SnPbFe3 (R-3m) by SevenNet-l3i5 (machine-learned potential) -> formation energy 0.05 eV/atom
spinel Co2SiO4, +2.4% biaxial strain in the (110) plane by r²SCAN (remark: doubtful: the run may have ended in a false, metastable or unconverged electronic or spin state) -> density of states within about 0.4 eV of the Fermi level 0.529 states/eV per atom, spin polarisation near the Fermi level -99.87 %, largest spin moment on one atom 2.702 μB [experimental value: unstrained Co2SiO4 (orthorhombic, Pnma): ordered moment = 3.3 μB (for Co, 4.2 K)]
SnTe (Pnma) by rev-vdW-DF2 -> volume 32.1 Å³/atom [experimental value: SnTe (Fm-3m): volume = 31.11 Å³/atom (diffraction)]
Pb2ZrSnO6 (Amm2), -2.25% biaxial strain in the (100) plane by HSE06@PBE -> theoretical smallest direct gap 3.313 eV
La2YAl3O9 (Cmmm) by PBEsol (remark: doubtful: it includes the strain energy of another functional's geometry) -> formation energy -3.34 eV/atom
Cr2Hf4BN (P-3m1) by PBE -> magnetic moment 0.54 μB/atom
Ga2NP (R3m), on the lattice of Al2NP by PBE -> density of states within about 0.2 eV of the Fermi level 0.075 states/eV per atom
ordered Ta0.25Nb0.75N (P3m1) by PET-OMAD-S (machine-learned potential) -> formation energy -0.88 eV/atom
ordered ZnS0.75Se0.25 (P3m1) by PBEsol -> shear modulus (Hill average) 32.36 GPa, Young's modulus (Hill average) 84.80 GPa, elastic constant C11 119.9 GPa, elastic constant C12 56.25 GPa, elastic constant C13 43.86 GPa
Co4InP (P-6m2), on the lattice of Co4GeP by PBE -> mean distance to the nearest neighbour 2.288 Å, mean distance from the In site to its 11 nearest neighbours 2.491 Å
Pd4LuP2 (P4_2/mnm) by PBEsol -> density of states within about 0.4 eV of the Fermi level 0.489 states/eV per atom, shear modulus (Hill average) 29.82 GPa, Young's modulus (Hill average) 84.44 GPa, elastic constant C11 187.0 GPa, elastic constant C12 146.0 GPa, elastic constant C13 166.1 GPa
ordered ZnS0.6Se0.2Te0.2 (C222) by PBEsol -> density 4.893 g/cm³, mean distance to the nearest neighbour 2.380 Å, lattice constant a 5.565 Å, lattice constant b 27.63 Å, lattice constant c 5.560 Å
ordered W0.25Mo0.75Se0.5Te1.5 (P3m1), +2.4% biaxial strain in the (0001) plane by rVV10 -> volume 26.1 Å³/atom
Zn2YLaCs2Te6 (C2/m), +1% uniaxial strain along [001] by PBE -> volume 39.3 Å³/atom
BiAuPd2 (Fm-3m) by RPBE -> density of states within about 0.2 eV of the Fermi level 0.344 states/eV per atom, mean Fermi velocity 8.331 10⁵ m/s
ordered In0.5Ga0.5P (P3m1), -1% uniaxial strain along [1-100] by PBE -> energy relative to the unstrained cell 0.767 meV/atom, uniaxial stress, positive in tension -0.997 GPa
V2O (C222) by r²SCAN -> density 5.915 g/cm³, mean distance to the nearest neighbour 1.991 Å, lattice constant a 3.085 Å, lattice constant b 4.341 Å, lattice constant c 4.943 Å, mean distance from the O site to its 4 nearest neighbours 1.991 Å
ordered PbS0.25Se0.5Te0.25 (Pm) by rev-vdW-DF2 -> hole mass (harmonic mean over directions) 0.242 m_e
LiNbO3 (C2/m), +1% biaxial strain in the (001) plane, other dimensions held by PBEsol -> hole mass (harmonic mean over directions) 1.488 m_e, energy relative to the unstrained cell 1.656 meV/atom, mean in-plane stress, positive in tension 2.682 GPa
CrLiAsCl (P3m1) by MACE-MPA-0 (machine-learned potential) -> elastic constant C44 16.58 GPa, Poisson's ratio (Hill average) 0.303, longitudinal speed of sound in a polycrystal 4.119 km/s, transverse speed of sound in a polycrystal 2.191 km/s, elastic Debye temperature 276.7 K
ordered Ta0.5Nb0.5NiAl2 (Cm), at 2.5 GPa by PBEsol -> density of states within about 0.2 eV of the Fermi level 0.752 states/eV per atom
NiPtSi2 (Pmc2_1) by PBE -> volume 13.8 Å³/atom
NbTaC (P3m1), +3% biaxial strain in the (11-20) plane, other dimensions held by PBE (remark: doubtful) -> mean Fermi velocity 2.673 10⁵ m/s
Fe3RbCs2F9 (R-3m) by r²SCAN -> largest spin moment on one atom 3.680 μB
Nb2Ti5N7 (C2/m), +0.75% biaxial strain in the (010) plane by PBE -> theoretical band gap 0.00 eV
ordered AuBr0.5I0.5 (Amm2) by PBE+D3 -> density of states at the Fermi level 0.086 states/eV per atom
SnSi3CGe3 (Cm), +2% uniaxial strain along [100] by GFN1-xTB (tight binding) -> volume 20.3 Å³/atom
NiPt2Fe (P4/mmm) by PBEsol -> formation energy -0.19 eV/atom
Fe8Lu2Si (Amm2) by PBE -> volume 14.3 Å³/atom
cubic RbPbBr3 (Pm-3m), on the lattice of CsPbBr3 by GLLB-SC -> hole mass (harmonic mean over directions) 0.198 m_e
NiCuO2 (P-4m2) by PBEsol -> lattice constant a 2.832 Å, lattice constant c 10.11 Å, density 6.320 g/cm³, mean distance to the nearest neighbour 1.890 Å
Ti2SnPb3O9 (Cm), -1% uniaxial strain along [010] by BLYP (remark: doubtful: the cell may not be fully relaxed) -> electron effective mass 1.22 m_e